Computed values

PBEsol run on B7N6P [I-4m2] finished: ΔHf = -1.01 eV per atom
MACE-MPA-0 (machine-learned potential) run on MoCoAl [P31m] finished: ΔHf = -0.03 eV per atom
PBE run on BaSr2Sn3O9 (barium strontium tin oxide) [P-3m1] finished: ΔHf = -2.15 eV per atom
PBEsol run on In2B3N3P2 [Cm] (remark: doubtful: it includes the strain energy of another functional's geometry) finished: ΔHf = -0.25 eV per atom
r²SCAN run on AgPbLaTeO6 [F-43m] finished: ΔHf = -1.53 eV per atom
PBE run on WRuN2 (tungsten ruthenium nitride) [Cc] (remark: doubtful: it includes the strain energy of another functional's geometry) finished: ΔHf = 0.15 eV per atom
PET-MAD-S 1.6 (machine-learned potential) run on Cu2Ga3Al3 [P-4m2] finished: ΔHf = 0.02 eV per atom
PBEsol run on β-Si3N4 [P63/m], started as P63/m finished: ΔHf = -1.22 eV per atom; vs measured: formation enthalpy = -828 kJ/mol (powder, 298.15 K, fluorine combustion calorimetry)
SevenNet-l3i5 (machine-learned potential) run on Nb2As3 (niobium arsenide) [C2/m] finished: ΔHf = -0.51 eV per atom
PBE+D3(BJ) run on Mg2Sb2Te5 [P-3m1] finished: ΔHf = -0.44 eV per atom
LAK run on SnWO5 [Pmm2] (remark: doubtful: it includes the strain energy of another functional's geometry) finished: ΔHf = -2.01 eV per atom
SevenNet-l3i5 (machine-learned potential) run on MgLaScO4 (magnesium lanthanum scandium oxide) [I4mm] finished: ΔHf = -2.96 eV per atom
rVV10 run on Ta2Mo2SeTe7 [Pm] finished: ΔHf = -0.26 eV per atom
PBE+D3(BJ) run on Fe2PBr [P4mm], spins ferromagnetic finished: ΔHf = -0.08 eV per atom
PBEsol run on ScBi2AlO6 [R3] (remark: doubtful: it includes the strain energy of another functional's geometry) finished: ΔHf = -2.27 eV per atom
LAK run on InSe [I4/mcm] finished: ΔHf = -0.64 eV per atom; vs measured: InSe (R3m): formation enthalpy = -118 kJ/mol (powder, 298 K, standard enthalpy from Barin's thermochemical tables)
SevenNet-0 (machine-learned potential) run on Ba2SnRuO6 (barium tin ruthenium oxide) [P4/mmm] finished: ΔHf = -1.99 eV per atom
LDA run on Ba2LaAu3O7 [Pmmm] (remark: doubtful: it includes the strain energy of another functional's geometry) finished: ΔHf = -1.76 eV per atom
PBEsol+D3(BJ)-ATM run on WMoS2Se2 [P-6m2] finished: ΔHf = -0.86 eV per atom
LDA run on TiSe2 (titanium selenide), freestanding sheet finished: ΔHf = -1.09 eV per atom
PBE+D3 run on LiHZnP2O7 [P-1] (remark: doubtful: it includes the strain energy of another functional's geometry) finished: ΔHf = -1.99 eV per atom
MACE-MPA-0 (machine-learned potential) run on Fe-Co-Pd compound FeCo2Pd5 [Pm] finished: ΔHf = 0.00 eV per atom
r²SCAN run on TiSSe [Cm] (remark: doubtful: it includes the strain energy of another functional's geometry) finished: ΔHf = -1.37 eV per atom
PBE run on GaB5N3P3 [P3m1] (remark: doubtful: it includes the strain energy of another functional's geometry) finished: ΔHf = 0.19 eV per atom